DFT-PBEsol predicts that TaN (P-62m, #189) (+3% equibiaxial strain in (0001), other strain components zero) (remark: doubtful) has a density of states N(E) averaged over approximately E_F ± 0.2 eV of 0.106 states/eV per atom.
MACE-MPA-0 (machine-learned potential) predicts that TaCrH (Amm2, #38) has an incompressibility of 201 GPa.
DFT-PBE gives WMoCo6 (P-6m2) a cell parameter a of 5.100 Å, a cell length c of 4.085 Å, a mass per unit volume of 11.43 g/cc and an average nearest-neighbor distance of 2.496 Å.
PET-MAD-S 1.6 (machine-learned potential) gives PbAs2S4 (Pnma, #62) an atomic volume of 24 Å3/atom. Experimentally, it has a volume of 23.16 Å³/atom (diffraction).